DFT results

With DFT-PBE, we obtain for MnFe$_2$Si in R$\bar{3}$m (biaxially strained by +0.75% in the (11$\bar{2}$0) plane) (remark: doubtful) a lattice parameter c of 9.770 Å, a volumetric mass density of 7.330 g/cc, an average nearest-neighbor distance of 2.409 Å, a shortest Mn–neighbor distance in the first coordination shell of 2.415 Å, a d$_{max}$ from Mn to its first coordination shell of 2.444 Å and a strain perpendicular to the (11$\bar{2}$0) plane of -0.488 %. Calculations on TaNb$_3$C$_2$N$_2$ in R$\bar{3}$m (biaxially strained by -0.8% in the (0001) plane) with MACE-MPA-0 (machine-learned potential) yield a strain energy E$_s$ of 1.704 meV per atom and a direction-averaged in-plane stress σ$_{ip}$ (positive for tension) of -3.011 GPa. With DFT-PBEsol, we obtain for chalcopyrite MgSiN$_2$ (biaxially strained by -2.4% in the (001) plane) a softest optical mode frequency at q = 0 (negative if unstable) of 307.5 cm⁻¹. With DFT-PBEsol, we obtain for orthorhombic PtSi in Pnma (biaxially strained by -2% in the (001) plane) a lattice constant a of 5.473 Å, a unit-cell parameter b of 3.535 Å, a lattice parameter c of 6.034 Å, a volumetric mass density of 12.70 g/cc, an average nearest-neighbor distance of 2.412 Å and a shortest Pt–neighbor distance in the first coordination shell of 2.412 Å. As measured, PtSi (Pnma) has a = 5.61, b = 3.6, c = 5.95 Å (powder, X-ray diffraction, on the paper's own axes). As measured, unstrained PtSi (MnP type, Pnma) has a density of 12.394 g/cm³ (X-ray density). Calculations on CuPt-ordered In$_{0.5}$Ga$_{0.5}$P with DFT-PBE yield a volumetric mass density of 4.331 g/cc, an average nearest-neighbor distance of 2.434 Å, a lattice constant a of 4.053 Å, a lattice parameter c of 19.93 Å and an average P-site bond length (4 nearest neighbors) of 2.486 Å. Calculations on Ti2SiO6 in C2 (-1% uniaxial strain along [001]) with DFT-PBEsol (remark: doubtful) yield an orientationally averaged effective hole mass (harmonic average) of 2.157 m_0. Calculations on M-YTaO$_4$ in C2/c with DFT (LDA) (remark: doubtful: it includes the strain energy of another functional's geometry) yield an E$_{form}$ of -3.6 eV/atom. Measurements on it find a formation enthalpy of -2067 kJ/mol (powder, 298 K, oxide melt solution calorimetry). With DFT-PBE, we obtain for NdV4FeTl7 in Imm2 a lattice constant a of 5.680 Å, a unit-cell parameter b of 9.774 Å and a lattice parameter c of 10.10 Å. With DFT-PBE, we obtain for In$_2$GaPAs$_2$ in I$\bar{4}$m2 a lattice constant a of 4.216 Å, a lattice parameter c of 17.94 Å, a volumetric mass density of 5.001 g/cc and an average nearest-neighbor distance of 2.551 Å. Calculations on a 2D form of MoSSe (-1% in-plane biaxial strain) with Stillinger-Weber (force field) (remark: without LO-TO splitting) yield a highest phonon wavenumber at q = 0 (without LO–TO splitting) of 490 cm⁻¹. Calculations on AlBN$_2$ in Pmc2$_1$ (uniaxial ε_[100] = +3%, ε$_⊥$ = 0) with DFT (LDA) yield an electron effective mass m* of 0.67 m_0. Calculations on CrPCl in P-6m2 (at 6 GPa) with DFT (LDA) yield a magnetization M of 0.7 μ_B/atom.